Computed values

Ba2HfS4 [I4/mmm], -0.75% biaxial strain in the (001) plane by LDA => calculated band-gap energy 0.6 eV
TiMo3 [Fm-3m, cubic] by r2SCAN => bulk modulus B_0 230 GPa
Ti2NbCu6 [P6/mmm] by MS2 => formation energy from the elements -0.1 eV/atom
HfVInN [P-3m1, trigonal], constrained to the HfTiInN lattice by r2SCAN => mean nearest-neighbor separation 2.358 angstrom, ⟨d⟩ from the V site to its 3 NNs 2.028 angstrom
ZnAs2 [I4_122, tetragonal] by r2SCAN+rVV10 => calculated band-gap energy 0.7 eV; vs experiment: ZnAs2 (P21/c): band gap 0.92 eV
ordered AlP0.25As0.75 [Amm2, orthorhombic], under 4 GPa pressure by PET-OMAD-S (machine-learned potential) => average volume per atom 21 A^3/atom
CdHg2SnTe4 [I-4, tetragonal], constrained to the CdHg2ZnTe4 lattice by HSE06 => calculated smallest direct gap 1.580 eV
Pb2HfOS3 [Immm, orthorhombic] by r2SCAN => formation energy from the elements -1.5 eV/atom
V3Ru [Pm-3n, cubic] by r2SCAN => ρ(300 K) 30 μΩ·cm
In2AlBAs4 [Amm2, orthorhombic], (001) biaxial strain, ε = +0.75% by LDA => average volume per atom 22 A^3/atom
luzonite-type In0.25Ga0.75N by LDA => average volume per atom 12 A^3/atom
ZnSnSb2 [I-42d, tetragonal], (001) biaxial strain, ε = +3.6% by PET-OMAD-S (machine-learned potential) => strain energy 13.49 meV per atom, direction-averaged in-plane stress σ_ip (positive for tension) 1.845 GPa
LaScOs [P4/nmm] by PBEsol => formation energy from the elements -0.2 eV/atom
MgMoSe4 [C2/c, monoclinic], (010) biaxial strain, ε = -1.5% by LDA => N(E) within ~0.4 eV of E_F 0.369 states/eV per atom, strain energy 2.866 meV per atom, direction-averaged in-plane stress σ_ip (positive for tension) -1.266 GPa
BaSrTiTe4 [P21/m] by PET-OMat-S (machine-learned potential) => formation energy from the elements -1.3 eV/atom
1T-HfSe2 [P-3m1, trigonal], uniaxial strain ∥ [11-20]: -2.4% by PET-OMAD-S+D3(BJ) (machine-learned potential) => strain energy 4.138 meV per atom, longitudinal stress in uniaxial tension (+) or compression (−) -2.477 GPa
CaTa2O6 [Imm2, orthorhombic] by r2SCAN => average volume per atom 13 A^3/atom; vs experiment: CaTa2O6 (Pnma): volume 12.41 Å³/atom (diffraction)
Pd2InSn [P4/mmm, tetragonal], constrained to the Pd2InAl lattice by PBEsol => N(E) within ~0.2 eV of E_F 0.296 states/eV per atom, polarization-averaged intraband plasma energy 6.956 eV, in-plane Drude plasma frequency 6.986 eV, directionally averaged resistivity–mean free path product 10.34 10⁻¹⁶ Ω m², in-plane ρλ product 10.04 10⁻¹⁶ Ω m², c-axis resistivity scaling figure of merit (ρ_0λ) 10.99 10⁻¹⁶ Ω m²
La2Tl2SSe3 [P3m1], on the lattice of Y2Tl2SSe3 by ωB97X => calculated band-gap energy 6.0 eV
Mg5Zn2O7 [I4/mmm, tetragonal] by rigid-ion Morse (force field) => polycrystalline shear modulus in the Voigt-Reuss-Hill approximation 103.9 GPa, Young's modulus E in the Hill approximation 259.8 GPa, C11 314.8 GPa, C12 94.92 GPa, C13 110.0 GPa, C33 302.8 GPa
Zr4CN3 [I4/mmm, tetragonal] by LDA => N(E) within ~0.2 eV of E_F 0.288 states/eV per atom
ordered Al0.25In0.75Se [Pm-3m, cubic] by PET-OMat-S (machine-learned potential) => wavenumber of the lowest-lying optical phonon at the Brillouin zone centre (negative if imaginary) -28.16 cm⁻¹
NiZrF6 [Fm-3m, cubic], (001) biaxial strain, ε = +1.5% by HSE06 => maximum site-projected spin moment 1.824 μ_B, strain energy 4.836 meV per atom, direction-averaged in-plane stress σ_ip (positive for tension) 3.053 GPa
CdSn3O4 [Amm2, orthorhombic], (001) biaxial strain, ε = +2% by HSE06+D3(BJ) => strain energy 6.715 meV per atom, direction-averaged in-plane stress σ_ip (positive for tension) 3.147 GPa
PdAuO2 [C2/m, monoclinic] by PBEsol+DMFT => highest long-lived on-site d-electron moment in the paramagnetic (PM) phase 0.136 μ_B, maximum equal-time d-shell moment 1.152 μ_B, quasiparticle mass renormalisation 1.136
Zn4OTe2S [P-42m, tetragonal] by PBEsol => formation energy from the elements -0.6 eV/atom
CoGe2 [Fm-3m, cubic] by PBEsol+DMFT => highest long-lived on-site d-electron moment in the paramagnetic (PM) phase 0.087 μ_B, maximum equal-time d-shell moment 1.330 μ_B, quasiparticle mass renormalisation 1.186
CsNaMg2Bi2 [P4mm, tetragonal] by AM05 => calculated smallest direct gap 0.311 eV
Ca3SSe2 [P-3m1, trigonal] by PET-OMat-S+D3(BJ) (machine-learned potential) => C44 46.03 GPa, polycrystalline Poisson's ratio ν (Hill average) 0.221, polycrystalline P-wave velocity 5.436 km/s, aggregate shear-wave velocity V_S 3.253 km/s, θ_D from elastic constants 369.6 K
BaPt2Zn2 [I4/mmm, tetragonal], under 3 GPa pressure by AM05 => N(E) within ~0.2 eV of E_F 0.374 states/eV per atom
ordered HgSe0.75Te0.25 [R3m, rhombohedral], (11-20) biaxial strain, ε = -2.4% by Stillinger-Weber (force field) => wavenumber of the lowest-lying optical phonon at the Brillouin zone centre (negative if imaginary) 28.38 cm⁻¹
Fr2Ga2Bi2O [C2/m, monoclinic] by BEEF-vdW (remark: without LO-TO splitting) => highest-frequency Γ mode without LO–TO splitting 536 cm⁻¹